When C$_{16}$H$_{10}$Fe$_4$O$_{12}$S$_4$ (space group #2) is calculated with r2SCAN+rVV10, the volume is 13.4 Å³ per atom. As measured, C16H10Fe4O12S4 (P-1) has a volume of 14.74 Å³/atom (293 K, diffraction).

We ran r2SCAN+U on Li$_2$NpSnCl$_8$ (space group #2) and found that its volume is 28.2 Å³ per atom.

We ran r²SCAN on TiTa$_2$B$_2$ (space group #127) and found that its volume is 12.2 Å³ per atom.

When Ag6Se2S (space group P42/mnm) is calculated with r²SCAN, the volume is 23.3 Å³ per atom.

When Rb2Na3InI6 (space group C2/m) is calculated with r2SCAN+rVV10, the volume is 39.0 Å³ per atom.

When CrPt$_2$ (space group #139) is calculated with r²SCAN, the volume is 14.5 Å³ per atom.

We ran r²SCAN on BaPd$_2$PtAs$_2$ (space group #139) and found that its volume is 23.3 Å³ per atom.

We ran r²SCAN on Ca2NbN3 (space group Cmc21) and found that its volume is 16.1 Å³ per atom.

When Zn$_3$Al$_5$ (space group #2) is calculated with r²SCAN, the volume is 16.0 Å³ per atom.

When GdPuH$_2$I$_4$ (space group #187) is calculated with r2SCAN+rVV10, the volume is 27.4 Å³ per atom.

We ran r²SCAN on MoNi$_2$Si$_3$ (space group #26) and found that its volume is 12.8 Å³ per atom.

When Ca$_5$MnSe$_6$ (space group #12) is calculated with r2SCAN+rVV10, the volume is 24.8 Å³ per atom.